Crystal; Case; Functional; Remark; Result; experiment
MoWS₄; free-standing 2D crystal; Stillinger-Weber (force field); doubtful: the cell and its end members may not have kept one structure; enthalpy of mixing from the two-dimensional end members MoS₂ and WS₂ of the same structure type 0.066 meV/atom; -
vacancy-ordered double perovskite cesium tellurium chloride; Bi replacing Te, 1 out of 4; r²SCAN; -; "calculated maximum gap around the Fermi energy 2.728 eV; calculated highest occupied to lowest unoccupied eigenvalue gap 0.000 eV"; undoped Cs2TeCl6 (Fm-3m): optical gap = 3.15 eV (powder, 300 K, UV-vis absorption)